DFT results

According to DFT-LDA, cubic Tl2WBr6 (space group Fm-3m) has a mean density of states in a window of roughly ±0.2 eV centred on EF of 1.066 states/eV per atom.

At the r2SCANh level, tetragonal CuMn2InS4 (space group I-42m) (same cell size and shape as CuMn2InSe4) shows a calculated energy band gap of 1.8 eV.

At the GGA-PBEsol level, Ni5Co2Ag4 (space group Cm) shows an avg. NN distance at the Ag site (12 neighbors) of 2.666 Å.

At the AM05 level, rhombohedral Na2Mn3Cl8 (space group R-3m) (parallel spins) shows a largest single-site spin moment (m_max) of 4.515 μB.

At the DFT-LDA level, trigonal Ti3Ru4Ni2Al3 (space group P3m1) (remark: doubtful: it includes the strain energy of another functional's geometry) shows a total energy minus that of the P-3m1 configuration in which 67% of pairs are unlike of 4.778 meV per atom.

At the PET-OMAD-S (machine-learned potential) level, monoclinic Ga2F3 (space group C2/m) (P = 8 GPa) shows a cell volume per atom of 12 Å3/atom.

According to r2SCAN+SOC, tetragonal Ni3Fe (space group I4/mmm) has a mean density of states in a window of roughly ±0.2 eV centred on EF of 0.841 states/eV per atom, a largest single-site spin moment (m_max) of 3.067 μB and a largest single-atom μ_orb (magnitude) of 0.046 μB. Experiment gives Ni3Fe (Pm-3m) an ordered moment of 2.97 μB (for Fe, neutron diffraction).

According to PET-MAD-S 1.6 (machine-learned potential), hexagonal SrAgIn (space group P-62m) has a cell volume per atom of 27 Å3/atom.

According to GGA-PBEsol, hexagonal YPt2Sn (space group P63/mmc) (+1.5% [1-100] uniaxial strain) has a calculated energy band gap of 0.0 eV.

At the GGA-PBEsol level, tetragonal TlTe (space group I4/mcm) shows a lowest optical phonon frequency at Γ (imaginary shown as negative) of 21.43 1/cm.

According to HSE12s, triclinic C17H10N5O8Te4 (space group P-1) has a calculated energy band gap of 1.0 eV.

According to GGA-PBEsol, MnFe3B4 (space group Cm) has a cell volume per atom of 8 Å3/atom.

According to PBEsol+DMFT, Co3Al2 (space group P4/mmm) has a maximum dynamically screened moment of a d shell in the paramagnetic state of 1.516 μB, a maximum short-time (τ = 0) d-shell moment of 1.840 μB and a quasiparticle mass enhancement of 2.793.

At the r²SCAN level, bismite (Bi2O3) (+2% axial strain along [100] at fixed cross-section) shows a calculated energy band gap of 2.7 eV. As measured, unstrained Bi2O3 (α, monoclinic, P21/c) has a band gap of 2.85 eV.

According to GGA-PBEsol, trigonal Sr3Al3Si2NbO14 (space group P321) (remark: doubtful) has an orientationally averaged effective hole mass (harmonic average) of 2.866 m₀.

According to HSE, orthorhombic AgAlO2 (+1% biaxial strain parallel to (001)) has a calculated lowest direct bandgap of 2.651 eV and a median optical transition energy of 9.982 eV.